Computed values

With PET-MAD-S 1.6 (machine-learned potential), we obtain for ZrTiO4 in Pmn21 (uniaxial [100] strain of +2%) a strain energy of 3.419 meV atom⁻¹ and a σ_uniaxial (tensile > 0) of 2.912 GPa. With DFT (LDA), we obtain for Ga4S3Te3 in Immm (4 GPa) a computed E_g of 0.00 eV. With DFT (r2SCAN), we obtain for Ag2CuSn in Pmn21 (-1% biaxial strain in the (001) plane) a longest Ag–X distance (X = first-shell neighbor) of 3.024 angstrom and a lattice strain perpendicular to the (001) planes of 1.367 %. With r2SCAN+D3(BJ), we obtain for MgSnN2 in P3m1 an atomic volume of 13.9 A^3/atom. Calculations on MgZnO2 in P3m1 (under biaxial strain of -2% in the (0001) plane) with DFT (PBE) yield an atomic volume of 12.0 A^3/atom. Calculations on WTi3O8 in P2/m (sheared by +2.25% between the [010] and [001] axes) with DFT (PBEsol) yield a ⟨d_NN⟩ of 1.939 angstrom, a shortest center-to-vertex distance in the O coordination polyhedron of 1.907 angstrom and a longest O–X distance (X = first-shell neighbor) of 2.023 angstrom. With DFT (LDA), we obtain for LiMgAlF6 in P-31c an electron effective mass m* of 0.56 m₀. With DFT (PBE), we obtain for rutile TiO2 (uniaxial [001] strain of +2.4%) an atomic volume of 10.8 A^3/atom. In experiments on unstrained TiO2 (P42/mnm), the volume is 10.38 Å³/atom (diffraction). Calculations on HfTaW2Si4 in Pmmm with DFT (PBE) yield a DOS within ~0.2 eV of E_F of 0.488 states/eV per atom. Calculations on cubic GeTe in Fm-3m (under biaxial strain of +1.5% in the (001) plane) with DFT (PBEsol) yield a computed E_g of 0.26 eV. Measurements on unstrained GeTe (distorted rock salt, R3m) find a band gap of 0.6 eV. With DFT (LDA), we obtain for SnPbSeTe in R3m (uniaxial [0001] strain of -1.2%) a strain energy of 0.589 meV atom⁻¹ and a σ_uniaxial (tensile > 0) of -0.558 GPa. Calculations on Si2SnGe in P-4m2 with DFT (r2SCAN) yield an elastic tensor component C33 of 125.8 GPa, an elastic tensor component C44 of 61.65 GPa, a ν (Hill average) of 0.215, an empirically estimated Vickers hardness of 7.684 GPa, a polycrystalline P-wave velocity of 5.742 km s⁻¹ and a v_t (polycrystal) of 3.459 km s⁻¹.